We ran SCAN on ordered Zr0.5Ti0.5S2 (#74) (remark: doubtful: it includes the strain energy of another functional's geometry) and found that its formation energy referenced to the Fd-3m phases of TiS2 and ZrS2 is 14.44 meV/atom. When HfV2Al4 (#139) is calculated with WC, the calculated VBM–CBM gap is 0.0 eV. We ran WC on MoIr2Al (P4/mmm) (on the lattice of MoNi2Al) and found that its calculated VBM–CBM gap is 0.0 eV. We ran DFT-PBEsol on Ca6MgCd3Al2 (#107) and found that its polycrystalline longitudinal sound velocity is 4.451 km s⁻¹, its transverse elastic wave velocity in the polycrystal is 2.657 km s⁻¹ and its θD from the mean sound velocity is 293.5 K. We ran DFT-PBEsol on Ru7Rh (#42) and found that its bulk resistivity at room temperature is 8 μΩ·cm. When ThOHCl (#166) is calculated with HSE06+D3(BJ) (remark: without LO-TO splitting), the highest phonon wavenumber at q = 0 (without LO–TO splitting) is 1380 1/cm. We ran DFT-r2SCAN on ReFe2Ni (P4/mmm) (at 2.5 GPa) and found that its lattice parameter a is 3.555 Å, its c-axis length is 3.722 Å, its crystal density is 12.59 g cm⁻³, its mean NN distance is 2.514 Å and its average nearest-neighbor distance at the 12-coordinate Re site is 2.554 Å. We ran optPBE-vdW on hexagonal beta-CuCNS and found that its calculated VBM–CBM gap is 2.1 eV. When it is measured, the band gap is 3.6 eV. We ran evGW0@PBEsol on ScYO3 (#148) (at the lattice parameters of ScInO3) and found that its calculated Eg^dir is 6.858 eV. When NbPt3 (#221) is calculated with DFT-HSE06, the frequency of the lowest Γ-point optical mode (negative values denote imaginary frequencies) is 103.9 1/cm. When Sc2MnFeAu8 (#139) is calculated with PBEsol+SOC, the electronic DOS in a window of about ±0.4 eV centered on the Fermi energy is 0.556 states/eV per atom, the largest on-site spin moment is 3.916 μ_B and the largest single-atom μ_orb (magnitude) is 0.019 μ_B. We ran DFT-r2SCAN on C2MgN2S2 (#14) and found that its orientationally averaged effective hole mass (harmonic average) is 2.214 m₀. We ran HISS+SOC on Ca2Se3 (#109) and found that its cell volume per atom is 25 Å^3/atom. When skippenite (Bi2Se2Te) (#166) (biaxially strained by +1.5% in the (0001) plane, cell otherwise fixed) is calculated with HSE06+D3(BJ), the calculated VBM–CBM gap is 1.1 eV. In the lab, unstrained Bi2Se2Te (alloy, R-3m) shows a band gap of 0.25 eV (ARPES at 10-80 K). We ran SCAN on Ca3Se2Te (P-3m1) and found that its CBM effective mass is 0.39 m₀. We ran DFT-PBEsol on YCuIn3 (#107) and found that its bulk modulus B is 75 GPa. We ran DFT (LDA) on Zn3HgW2O8 (#1) and found that its CBM effective mass is 0.52 m₀. We ran DFT-r2SCAN on Ba2CrSbO6 (Fm-3m) (-0.75% biaxial strain in the (111) plane) and found that its largest on-site spin moment is 2.569 μ_B, its strain-induced change in total energy is 1.665 meV/atom and its mean biaxial stress (tension positive) is -2.757 GPa. We ran DFT-r2SCAN on Hf2N2O (#139) and found that its crystal density is 7.703 g cm⁻³, its mean NN distance is 2.021 Å, its lattice parameter a is 3.991 Å, its c-axis length is 10.85 Å and its average nearest-neighbor distance at the 5-coordinate Hf site is 2.100 Å. When NbTaC (#11) is calculated with DFT-PBEsol, the formation energy is -0.6 eV per atom. We ran DFT-HSE06 on Ti3Cu4 (#139) (-1% (001) biaxial strain) and found that its electronic DOS in a window of about ±0.2 eV centered on the Fermi energy is 0.304 states/eV per atom, its electron spin polarization in an energy window around EF is -3.42 %, its largest on-site spin moment is 0.573 μ_B, its strain-induced change in total energy is 1.807 meV/atom and its mean biaxial stress (tension positive) is -2.196 GPa. As measured, unstrained Ti3Cu4 (I4/mmm) has an ordered moment of 0.17 μB (single crystal, for Ti, 5 K, single-crystal neutron diffraction). We ran DFT-PBEsol on SnZnSe2 (#8) and found that its static k value is 15. We ran DD-r2SCANH on KGaBr3 (#12) (at the lattice parameters of RbGaBr3) and found that its calculated Eg^dir is 5.836 eV. We ran LAK on Sb4GaNAs4 (#82) (at the lattice parameters of In4GaNAs4) and found that its calculated VBM–CBM gap is 0.0 eV. When As2S2Te (R3m) is calculated with rev-vdW-DF2, the cell volume per atom is 23 Å^3/atom. We ran DFT-r2SCAN on CaAu2O4 (#88) (remark: without LO-TO splitting) and found that its highest phonon wavenumber at q = 0 (without LO–TO splitting) is 625 1/cm. When BaZrF6 (Cmme) is calculated with optB86b-vdW, the calculated VBM–CBM gap is 6.7 eV. We ran DFT-HSE06 on Sr2MnSnO6 (#87) (-1.2% (001) biaxial strain) and found that its cell volume per atom is 12 Å^3/atom. We ran DFT-HSE06 on Y4SbP2Se (#10) and found that its formation energy is -1.8 eV per atom. When LaCo2NiCu2 (Cccm) is calculated with DFT-r2SCAN, the net magnetization is 0.5 Bohr magnetons per atom. When Ba2SrZn (#123) is calculated with optB88-vdW, the in-plane ρλ product is 22.79 10⁻¹⁶ Ω m² and the ρλ figure of merit for c-axis transport is 22.52 10⁻¹⁶ Ω m². When Cs2Pb2I3Cl2Br (#38) is calculated with B3LYP, the calculated VBM–CBM gap is 2.7 eV.